DFT results

Rh3Ge7 in Im-3m, no. 229; DFT (r2SCAN); average volume per atom 16 Å³ per atom
Bi2Ge2Se5 in P-3m1, no. 164; DFT (r2SCAN); theoretical Eg 0.8 eV
BiSb15Br48 in Cm, no. 8, (100)-oriented surface; r2SCAN+rVV10; surface energy per unit area 0.1 J/m²
Mg16Cd7GeTe8Se16 in Pm, no. 6, (12-1)-oriented surface; DFT (r2SCAN); surface energy per unit area 0.4 J/m²
HgCd2TeSe2 in Cmc21, no. 36; r2SCAN+rVV10; density 6.46 g/cm3; E_compound − E_competing phases 35 meV per atom; E_coh 2.39 eV per atom
NaCa2Ge3O8(OH) in P-1, no. 2; DFT (r2SCAN); total magnetic moment per atom 0.0 μB/atom
CaGa4O7 in C2/c, no. 15; hybrid DFT (HSE06); ΔHf -2.2 eV per atom
SnSi3 in P-4m2, (113) surface; r2SCAN+rVV10; surface energy per unit area 1.2 J/m²
anti-CdCl2-type diyttrium carbide; DFT (r2SCAN); average volume per atom 23 Å³ per atom; vs measured: volume = 22.71 Å³/atom (diffraction)
rock-salt MnN in Fm-3m, dilute S solute; DFT (r2SCAN); enthalpy of solution of S substituting for N 0.84 eV; heat of solution of sulfur on the nitrogen sublattice at the solubility limit 2.50 eV; volume change per S atom substituting for N 12.9 Å³
LaZn4 in I4/mmm, no. 139; r2SCAN+rVV10; ΔHf -0.4 eV per atom; vs measured: LaZn4 (Cmcm): formation enthalpy = -162 kJ/mol (powder, 298 K, solution calorimetry in liquid tin)
Sn6SiO8 in P63mc, no. 186; DFT (r2SCAN); ΔHf -1.7 eV per atom
NaAlTe2 in I4/mcm; r2SCANh; average volume per atom 29 Å³ per atom
HfNbC in P4/nmm, no. 129; DFT (r2SCAN); ΔHf -0.6 eV per atom
Zn2GeO4 in P4122; hybrid DFT (HSE06); theoretical smallest direct gap 3.75 eV; density 6.09 g/cm3; E_compound − E_competing phases 25 meV per atom; vs measured: Zn2GeO4 (R-3): band gap = 4.68 eV; Zn2GeO4 (hexagonal, R-3): density = 4.82 g/cm³
In2Ga4O9 in P-3c1, no. 165; hybrid DFT (HSE06); bulk modulus K at the HSE06 level 213 GPa; shear modulus (HSE06) 85 GPa; Young's modulus E from the HSE06 hybrid functional 224 GPa
AgMg2InS4 in Pmn21, no. 31; DFT (r2SCAN); electronic dielectric permittivity εel (r2SCAN meta-GGA) 4.75
Mn17Fe13O40 in P-1, no. 2; r2SCAN+U; largest site-resolved magnetic moment 3.97 μ_B; magnetic polarization J 0.19 T; energy advantage of parallel spin alignment over the best alternative arrangement -125 meV per magnetic atom
lithium calcium silicate in I-42m, no. 121; GW (G₀W₀@r2SCAN); theoretical Eg 8.6 eV
Gd2WO6 in P212121, no. 19; DFT (r2SCAN); shear modulus 61 GPa; Young modulus 161 GPa
monoclinic Lu2O3 in C2/m; DFT (r2SCAN); density 10.28 g/cm3; E_compound − E_competing phases 43 meV per atom; E_coh 7.25 eV per atom; vs measured: Lu2O3 (bcc, Ia-3): density = 9.42 g/cm³
Ta2Nb3O12 in Pbcn, no. 60; DFT (r2SCAN); density 4.46 g/cm3; E_compound − E_competing phases 98 meV per atom; E_coh 6.94 eV per atom; electronic DOS g(EF) 0.32 per eV per atom
LiMg in Imma, no. 74; r2SCAN+rVV10; density 1.28 g/cm3; E_compound − E_competing phases -5 meV per atom; E_coh 1.77 eV per atom; electronic DOS g(EF) 0.40 per eV per atom
Magnéli phase V6O11, (110)-oriented surface; r2SCAN+U; surface energy per unit area 1.0 J/m²